Task: estimate the PBE result for CuBiTe2 (P3m1).
Answer: volume 34.4 Å³/atom

Task: estimate the rev-vdW-DF2 result for LaPtAl3 (I4mm).
Answer: volume 20.3 Å³/atom

Q: What does PBEsol give for Pb3ZnS4 (R-3m)?
A: The volume is 23.0 Å³/atom.

Task: estimate the PBEsol result for Co4B3 (C2/c) (at 2.5 GPa).
Answer: volume 8.0 Å³/atom

Task: estimate the r2SCAN result for cubic boron arsenide (F-43m).
Answer: volume 13.7 Å³/atom
Experiment gives BAs (F-43m) a volume of 13.63 Å³/atom (diffraction).

Q: What does PET-OMat-S (machine-learned potential) give for scheelite-type hafnium germanate?
A: The volume is 10.5 Å³/atom.
Experimentally, it has a volume of 10.34 Å³/atom (diffraction).

Task: estimate the PET-OMat-S (machine-learned potential) result for TaNbC2 (P-6m2) (uniaxially strained by +1% along [11-20]).
Answer: volume 13.3 Å³/atom

Task: estimate the PBEsol result for TiFeO3 (R3c) (+1.5% biaxial strain in the (0001) plane).
Answer: volume 10.2 Å³/atom
Experiment gives unstrained TiFeO3 (R-3) a volume of 10.53 Å³/atom (diffraction).

Task: estimate the MACE-MPA-0 (machine-learned potential) result for NbMoCo4 (F-43m) (uniaxially strained by +3% along [111]).
Answer: volume 12.5 Å³/atom

Q: What does PBEsol give for HfZrGe2O8 (Cm)?
A: The volume is 12.6 Å³/atom.

Task: estimate the PBE result for AgYTe2 (P-4m2) (P = 1 GPa).
Answer: volume 36.6 Å³/atom

Task: estimate the PET-OMat-S (machine-learned potential) result for Al4AsSb2P (Pm).
Answer: volume 26.0 Å³/atom

Q: What does PBE+D3(BJ) give for Al2SeS (P-6m2)?
A: The volume is 22.9 Å³/atom.

Task: estimate the PET-OMat-S (machine-learned potential) result for Mg3Zn (Pm-3m).
Answer: volume 20.2 Å³/atom

Task: estimate the PBEsol result for tungsten triselenide (P4/mbm).
Answer: volume 35.3 Å³/atom

Task: estimate the PBE+SOC result for RbKH2 (P4/mmm).
Answer: volume 25.7 Å³/atom

Task: estimate the AM05 result for Mg4GeSiO8 (P3m1).
Answer: volume 11.0 Å³/atom

Q: What does PET-MAD-S 1.6 (machine-learned potential) give for HfSi2O6 (C222)?
A: The volume is 16.8 Å³/atom.

Task: estimate the PBEsol result for rock-salt mercury telluride (rock-salt (B1) input geometry).
Answer: volume 27.1 Å³/atom
When HgTe (F-43m) is measured, the volume is 33.70 Å³/atom (diffraction).

Task: estimate the PBE result for Ta2TiVC4 (C2/m).
Answer: volume 10.4 Å³/atom

Q: What does PBEsol give for indium(II) chloride (Pnna)?
A: The volume is 30.6 Å³/atom.

Task: estimate the PBE result for PdHgPb4 (I422).
Answer: volume 27.1 Å³/atom

Task: estimate the PET-OMat-S (machine-learned potential) result for TiOsP (P-62m) ((10-10) plane strained biaxially by -1%).
Answer: volume 13.9 Å³/atom

Q: What does MACE-MPA-0 (machine-learned potential) give for Mg3GaAlO6 (R3m)?
A: The volume is 11.3 Å³/atom.

Q: What does PET-MAD-S 1.6 (machine-learned potential) give for zinc sulfide (P6_3mc) ((0001) plane strained biaxially by -0.8%)?
A: The volume is 19.4 Å³/atom.
Experiment gives unstrained ZnS (8-layer polytype, P63mc) a volume of 19.71 Å³/atom (diffraction).

Q: What does SCC-DFTB (tight binding) give for silicon (Ia-3) (P = 1.5 GPa)?
A: The volume is 18.2 Å³/atom.
As measured, Si (Ia-3) at ambient pressure has a volume of 18.26 Å³/atom (diffraction).

Q: What does MACE-MPA-0 (machine-learned potential) give for SnGe6Si (Pm)?
A: The volume is 24.3 Å³/atom.

Task: estimate the PET-OMat-S (machine-learned potential) result for ScGa3N4 (Pm).
Answer: volume 12.5 Å³/atom

Task: estimate the MACE-MPA-0 (machine-learned potential) result for CoNi3 (Cmmm).
Answer: volume 10.9 Å³/atom

Q: What does CHGNet 0.3.0 (machine-learned potential) give for roquesite (copper indium sulfide) (uniaxially strained by +0.75% along [110])?
A: The volume is 21.7 Å³/atom.
As measured, unstrained CuInS2 (I-42d) has a volume of 21.22 Å³/atom (diffraction).

Q: What does LDA give for hcp niobium (P6_3/mmc)?
A: The volume is 17.5 Å³/atom.
Measurements on Nb (Im-3m) find a volume of 18.56 Å³/atom (diffraction).

Task: estimate the PBE+D3(BJ) result for W3MoSe8 (P-6m2) (P = 2 GPa).
Answer: volume 19.2 Å³/atom